| Compound | Symmetry | System | Theory | Remark | Result | observed |
|---|---|---|---|---|---|---|
| rhombohedral ordered LiTa₀.₅Nb₀.₅S₃ | No. 148 | -1% axial strain in the [0001] direction | SevenNet-0 (machine-learned potential) | - | E_strained − E_unstrained 0.563 meV atom⁻¹; σ (uniaxial, tension positive) -0.928 GPa | - |
| monoclinic ordered K₀.₅Na₀.₅HSe | No. 6 | at the lattice parameters of KNaH₂S₂ | revPBE | - | effective mass of electrons 0.32 m₀ | - |
| tetragonal PbLi₂GeSe₄ | No. 82 | - | PBEsol | - | mean atomic volume 27.2 Å^3/atom | - |
| BiSb3Se4Te2 | R3m | - | PET-OMAD-S+D3(BJ) (machine-learned potential) | - | K0 48 GPa | - |
| rhombohedral K₃CO₃F | No. 167 | (101̄0) plane strained biaxially by -1% | MACE-MPA-0 (machine-learned potential) | - | mean atomic volume 16.9 Å^3/atom | unstrained K3CO3F (R-3c): volume 16.27 Å³/atom (diffraction) |
| GaAlO3 | Cm | -3% biaxial strain in the (001) plane | PBEsol | - | mh* (harmonic average over directions) 2.518 m₀; E_strained − E_unstrained 19.34 meV atom⁻¹; mean in-plane stress σ∥ (positive = tensile) -9.590 GPa | - |
| InAl5N6 | R32 | - | revPBE | - | computed VBM–CBM gap 2.12 eV | - |
| orthorhombic titanium molybdenum boride (TiMoB₃) | No. 63 | - | PBE | doubtful: it includes the strain energy of another functional's geometry | ΔEf -0.61 eV atom⁻¹ | - |
| FeNiP | Pm | -1% biaxial strain in the (010) plane | PBE | - | a 5.742 angstrom; b 3.427 angstrom; unit-cell parameter c 5.773 angstrom; crystallographic density Dx 7.351 g/cc; mean nearest-neighbour (NN) spacing 2.216 angstrom; shortest Fe–X distance (X in the first shell) 2.141 angstrom | - |
| rhombohedral lead cadmium sulfide (PbCdS₂) | No. 166 | - | LDA | - | computed minimum direct band gap 0.977 eV | - |
| γ-CuBr | - | +1.6% [110] uniaxial strain, lateral dimensions fixed | BLYP | - | lowest q = 0 optical phonon frequency ν_opt (minus sign if imaginary) 99.21 cm-1 | - |
| cubic MgZr₃ intermetallic | No. 221 | - | PBEsol | - | mean atomic volume 21.6 Å^3/atom | - |
| hexagonal zirconium molybdenum sulfide (ZrMoS₄) | No. 187 | +1.5% axial strain in the [112̄0] direction | LDA | - | mean atomic volume 18.9 Å^3/atom | - |
| cubic silver gold chloride (Ag₃AuCl₄) | No. 215 | - | B3LYP | - | computed minimum direct band gap 2.045 eV | - |
| CdTeMoO6 | P-421m | -3% biaxial strain in the (001) plane | LDA | - | computed minimum direct band gap 2.939 eV | unstrained CdTeMoO6 (tetragonal, P-421m): band gap 3.59 eV |
| trigonal ordered Cd₀.₅Zn₀.₅Se₀.₅Te₀.₂₅S₀.₂₅ | No. 157 | - | PBE+D3(BJ) | - | mh* (harmonic average over directions) 0.261 m₀ | - |
| SnGe3 | P63mc | -3% uniaxial strain along [0001] | PBE | - | electronic density of states near the Fermi level (within about 0.2 eV) 0.064 states/eV per atom; E_strained − E_unstrained 8.648 meV atom⁻¹; σ (uniaxial, tension positive) -3.405 GPa | - |
| monoclinic TiSi₃O₈ | No. 5 | pressurized to 9 GPa | PBEsol | - | a 6.596 angstrom; b 6.458 angstrom; unit-cell parameter c 6.298 angstrom; crystallographic density Dx 3.220 g/cc; mean nearest-neighbour (NN) spacing 1.635 angstrom | - |
| rhombohedral tin lead silicide (SnPbSi₆) | No. 160 | - | PW91 | without LO-TO splitting | highest optical phonon frequency at Γ 429 cm-1 | - |
| Cr3FeSi4 | R3 | +2.4% biaxial strain in the (0001) plane | MACE-MPA-0 (machine-learned potential) | - | mean atomic volume 12.6 Å^3/atom | - |
| monoclinic ZrGeO₄ | No. 12 | - | PBEsol | - | K0 141 GPa | ZrGeO4 (I41/a): bulk modulus 238 GPa |
| trigonal Ga₂BAs₃ | No. 156 | pressurized to 1.5 GPa | HSE06 | - | computed minimum direct band gap 0.845 eV | - |
| rhombohedral Fe₆CuSn₄ intermetallic | No. 166 | pressurized to 10 GPa | PBEsol | - | a 5.173 angstrom; unit-cell parameter c 19.93 angstrom; crystallographic density Dx 9.420 g/cc; mean nearest-neighbour (NN) spacing 2.471 angstrom; shortest Fe–X distance (X in the first shell) 2.431 angstrom; d_max from Fe to its first coordination shell 2.742 angstrom | - |
| monoclinic TiZr₂SSe₅ | No. 8 | +2% [010] uniaxial strain, lateral dimensions fixed | PBE+D3(BJ) | - | electronic density of states near the Fermi level (within about 0.2 eV) 0.122 states/eV per atom; E_strained − E_unstrained 2.840 meV atom⁻¹; σ (uniaxial, tension positive) 2.154 GPa | - |